DFT results

| crystal | symmetry | case | method | mean atomic volume [Å³/atom] | measured |
|---|---|---|---|---|---|
| scheelite-type barium tungstate | - | uniaxial [001] strain of -2.4% | HSE06 | 17 | - |
| ordered Cs0.5Rb0.5H | No. 123 | -1.2% biaxial strain parallel to (110) | PET-MAD-S 1.6 (machine-learned potential) | 25 | - |
| ZrTi2Pt2NiGe3 | P1 | P1 order with 56% unlike pairs | HSE06 | 17 | - |
| Hf6Zn7 | R-3m | - | MACE-MPA-0 (machine-learned potential) | 18 | - |
| C5H8NO3PS | No. 14 | pressure: 4.5 GPa | r2SCAN+D3(BJ) | 9 | C5H8NO3PS (P21/c) at ambient pressure: volume = 10.40 Å³/atom (200 K, diffraction) |
| NbCu2Al | No. 225 | - | SOGGA | 14 | - |
| spinel cadmium indate | No. 227 | - | SevenNet-l3i5 (machine-learned potential) | 14 | volume = 13.75 Å³/atom (diffraction) |
| Sr2GaTe4 | No. 11 | - | PBEsol | 32 | - |